Simulation summary

DFT (PBEsol) gives HgZn7S8 (P3m1) (remark: without LO-TO splitting) a highest Γ-point phonon frequency of 340 1/cm. DFT (PBEsol) gives HfZrGe₂O₈ (Cm) (at 10 GPa) (remark: without LO-TO splitting) a highest Γ-point phonon frequency of 828 1/cm. PET-MAD-S 1.6+D3(BJ) (machine-learned potential) predicts that LaSc₂Br₃At₆ (Cm) (remark: without LO-TO splitting) has a highest Γ-point phonon frequency of 233 1/cm. When unstrained BeO (bromellite, P63mc) is measured, the highest zone-centre phonon is 1097 cm⁻¹ (Raman). DFT (PBEsol) gives wurtzite beryllium monoxide (+6.75% shear strain between [1-100] and [11-20]) (remark: without LO-TO splitting) a highest Γ-point phonon frequency of 873 1/cm. MACE-MPA-0 (machine-learned potential) gives Sn₅C₂Ge₃ (R3m) (at 4 GPa) (remark: without LO-TO splitting) a highest Γ-point phonon frequency of 507 1/cm. r2SCAN meta-GGA predicts that AgGaTe2 (I-42d) (remark: without LO-TO splitting) has a highest Γ-point phonon frequency of 201 1/cm. DFT (PBEsol) gives TiW₃CN₃ (P-6m2) (remark: without LO-TO splitting) a highest Γ-point phonon frequency of 689 1/cm. HSE06 hybrid DFT gives In₂AlP₂As (P-3m1) (remark: without LO-TO splitting) a highest Γ-point phonon frequency of 285 1/cm. HSE06 hybrid DFT predicts that Bi₂CrAlO₆ (R3) (remark: without LO-TO splitting) has a highest Γ-point phonon frequency of 735 1/cm. Experiment gives unstrained ZrGeO4 (I41/a) a highest zone-centre phonon of 802 cm⁻¹ (powder, Raman spectroscopy). r2SCAN meta-GGA gives ZrGeO4 (I41/a) (+3% biaxial strain in the (001) plane) (remark: without LO-TO splitting) a highest Γ-point phonon frequency of 748 1/cm. r2SCAN meta-GGA gives Y₂Zr₂Ag (I4/mmm) (remark: without LO-TO splitting) a highest Γ-point phonon frequency of 167 1/cm. HSE12s gives ZrPdSn (F-43m) (remark: without LO-TO splitting) a highest Γ-point phonon frequency of 198 1/cm. Measurements on PbTe (rocksalt, Fm-3m) find a highest zone-centre phonon of 25.81 cm⁻¹ (single crystal, 100 K, inelastic neutron scattering). PET-OMAD-S (machine-learned potential) predicts that lead monotelluride (P6₃/mmc) (remark: without LO-TO splitting) has a highest Γ-point phonon frequency of 105 1/cm. PET-OMat-S+D3(BJ) (machine-learned potential) gives COTe (R3m) (remark: without LO-TO splitting) a highest Γ-point phonon frequency of 1952 1/cm. SevenNet-l3i5 (machine-learned potential) gives K₂ZnPbO₄ (P2/m) (on the lattice of K2CdPbO4) (remark: without LO-TO splitting) a highest Γ-point phonon frequency of 439 1/cm. HSE06 hybrid DFT predicts that D022 NbAl3 (I4/mmm) (-1.5% uniaxial strain along [100], other dimensions held) (remark: without LO-TO splitting) has a highest Γ-point phonon frequency of 376 1/cm.